Simulation summary

Formula	Space group	Case	Theory	Remark	Result	experiment
NbB2	No. 164	silicon atom occupying a niobium lattice site, on 1 of 18 sublattice sites	r²SCAN	-	electronic DOS in a window of about ±0.4 eV centered on the Fermi energy 0.320 states/eV per atom	-
Mg2Sc3MnS8	No. 166	sodium atom occupying a magnesium lattice site, on 1 of 4 sublattice sites	HSE06	-	electronic DOS in a window of about ±0.4 eV centered on the Fermi energy 0.081 states/eV per atom; spin polarization near E_F 98.66 %; total spin moment per cell 7 μ_B; largest local magnetic moment (spin contribution) 4.160 μ_B	-
TaNi6In	P4/mmm	Ag substituting for Ni (next to 2 In, 8 Ni and 2 Ta), 1 in 24	HSE06	-	electronic DOS in a window of about ±0.4 eV centered on the Fermi energy 0.263 states/eV per atom	-
Co3Cu	No. 187	-	MS-B86bl	-	electronic DOS in a window of about ±0.4 eV centered on the Fermi energy 0.733 states/eV per atom; spin polarization near E_F -58.39 %; largest local magnetic moment (spin contribution) 1.798 μ_B	-
Sb5Se8	No. 216	-	rev-vdW-DF2	-	electronic DOS in a window of about ±0.4 eV centered on the Fermi energy 0.225 states/eV per atom	-
MgIrLi2	Fmmm	-	WC	-	electronic DOS in a window of about ±0.4 eV centered on the Fermi energy 0.431 states/eV per atom	-
CaPdRuGe2	No. 119	copper atom occupying a palladium lattice site, on 1 of 5 sublattice sites	PBEsol	-	electronic DOS in a window of about ±0.4 eV centered on the Fermi energy 0.452 states/eV per atom	-
Ni8Cu	I4/mmm	neutral Cu-on-Ni antisite (next to 1 Cu and 11 Ni), 27-atom cell	PBEsol	-	electronic DOS in a window of about ±0.4 eV centered on the Fermi energy 1.503 states/eV per atom; spin polarization near E_F -57.26 %; total spin moment per cell 12.55 μ_B; largest local magnetic moment (spin contribution) 0.591 μ_B	-
Sr5MgZn2	No. 69	barium atom occupying a strontium lattice site (9-fold site), on 1 of 20 sublattice sites	HSE06	-	electronic DOS in a window of about ±0.4 eV centered on the Fermi energy 0.949 states/eV per atom	-
La2VIr4Si3	No. 115	-	LDA	-	electronic DOS in a window of about ±0.4 eV centered on the Fermi energy 0.697 states/eV per atom; largest local magnetic moment (spin contribution) 0.003 μ_B	-
Y2RuNiGa4	Amm2	neutral Ru-on-Ni antisite, 32-atom cell	r²SCAN	-	electronic DOS in a window of about ±0.4 eV centered on the Fermi energy 0.607 states/eV per atom	-
Ag2AsS3	No. 8	selenium atom occupying a sulfur lattice site (next to 2 Ag and 2 As), on 1 of 15 sublattice sites	HSE06	-	electronic DOS in a window of about ±0.4 eV centered on the Fermi energy 0.106 states/eV per atom	-
W3Ni2N	No. 213	carbon atom occupying a nitrogen lattice site, on 1 of 4 sublattice sites	HSE06	-	electronic DOS in a window of about ±0.4 eV centered on the Fermi energy 0.467 states/eV per atom	-
Ti3Ta2NbRu6	No. 164	neutral niobium on the ruthenium site (next to 1 Nb, 3 Ta and 4 Ti), 36 atoms per supercell	HSE06	-	electronic DOS in a window of about ±0.4 eV centered on the Fermi energy 0.421 states/eV per atom	-
IrAgCu6	No. 123	neutral vacancy on the silver sublattice, 32 atoms per supercell	r²SCAN	-	electronic DOS in a window of about ±0.4 eV centered on the Fermi energy 0.595 states/eV per atom	-
Zr4Zn2ON	Amm2	-	r²SCAN	-	electronic DOS in a window of about ±0.4 eV centered on the Fermi energy 0.471 states/eV per atom; Hill shear modulus 84.89 GPa; Young's modulus (Voigt–Reuss–Hill average) 214.2 GPa; mixing enthalpy with respect to Cmcm Zr2ZnO and Cmcm Zr2ZnN 0.803 meV per atom; VRH Poisson's ratio 0.262; polycrystalline longitudinal sound velocity 6.111 km/s	-
BaScO3	No. 221	tin atom occupying a scandium lattice site, on 1 of 8 sublattice sites	HSE06	-	electronic DOS in a window of about ±0.4 eV centered on the Fermi energy 0.741 states/eV per atom	-
BaIr2BAs	No. 107	germanium atom occupying an arsenic lattice site, on 1 of 5 sublattice sites	AM05	-	electronic DOS in a window of about ±0.4 eV centered on the Fermi energy 0.367 states/eV per atom	-
Fe3S4	No. 176	-	SCAN+rVV10	-	electronic DOS in a window of about ±0.4 eV centered on the Fermi energy 0.875 states/eV per atom; spin polarization near E_F -1.94 %; largest local magnetic moment (spin contribution) 3.214 μ_B	Fe3S4 (Fd-3m): ordered moment = 3.25 μB (for Fe, on the octahedral site, the larger of the two, at 10 K, by neutron powder diffraction)
Ni2GaO4	No. 141	platinum atom occupying a nickel lattice site, on 1 of 8 sublattice sites	r²SCAN+rVV10	-	electronic DOS in a window of about ±0.4 eV centered on the Fermi energy 0.309 states/eV per atom; spin polarization near E_F 70.11 %; total spin moment per cell 12 μ_B; largest local magnetic moment (spin contribution) 1.609 μ_B	-
CuCoAs	P4/nmm	neutral As vacancy, 24-atom cell	LDA	-	electronic DOS in a window of about ±0.4 eV centered on the Fermi energy 0.549 states/eV per atom; total spin moment per cell 0.000 μ_B; largest local magnetic moment (spin contribution) 0.000 μ_B	-
V2WRh	No. 123	-	HSE06	-	electronic DOS in a window of about ±0.4 eV centered on the Fermi energy 0.807 states/eV per atom	-
delafossite PdCoO2	-	niobium atom occupying a cobalt lattice site, on 1 of 7 sublattice sites	r²SCAN	doubtful: the average over energy may be far from the value at the Fermi level itself, and can even change the other way	electronic DOS in a window of about ±0.4 eV centered on the Fermi energy 0.364 states/eV per atom	-
Ca3La3Sn4	No. 38	zirconium atom occupying a lanthanum lattice site (site 1 of 2), on 1 of 9 sublattice sites	HISS	-	electronic DOS in a window of about ±0.4 eV centered on the Fermi energy 0.409 states/eV per atom	-
Zr2TaSnSe8	-	neutral tin on the selenium site (site 7 of 8) in a sheet, 36 atoms per supercell	HSE06	-	electronic DOS in a window of about ±0.4 eV centered on the Fermi energy 0.103 states/eV per atom	-
ordered Hf1.5Zr0.5Rh	No. 99	-	optB88-vdW	-	electronic DOS in a window of about ±0.4 eV centered on the Fermi energy 0.775 states/eV per atom	-
CaCu4In	F-43m	-	OFR2	-	electronic DOS in a window of about ±0.4 eV centered on the Fermi energy 0.432 states/eV per atom	-
PdCu4In	No. 216	neutral palladium on the indium site, 24 atoms per supercell	OFR2	-	electronic DOS in a window of about ±0.4 eV centered on the Fermi energy 0.393 states/eV per atom	-
Cu4SnGeTe6	Cm	-	LDA	-	electronic DOS in a window of about ±0.4 eV centered on the Fermi energy 0.243 states/eV per atom; mixing enthalpy with respect to Cm Cu2SnTe3 and Cm Cu2GeTe3 2.387 meV per atom	-
Ca5Zn3	No. 69	gallium atom occupying a zinc lattice site (site 2 of 3), on 1 of 12 sublattice sites	HSE06	-	electronic DOS in a window of about ±0.4 eV centered on the Fermi energy 0.674 states/eV per atom	-
Ti2MoC2Si	No. 187	boron atom occupying a carbon lattice site (next to 3 Mo and 3 Ti), on 1 of 16 sublattice sites	r²SCAN	doubtful: the cells may differ in a second way, such as a distortion that only some of them made, so their differences needn't come from the stated change	electronic DOS in a window of about ±0.4 eV centered on the Fermi energy 0.379 states/eV per atom	-
Ba2MgGa4Al3	No. 21	lead atom occupying a gallium lattice site (site 3 of 3), on 1 of 12 sublattice sites	r²SCAN+rVV10+SOC	-	electronic DOS in a window of about ±0.4 eV centered on the Fermi energy 0.274 states/eV per atom	-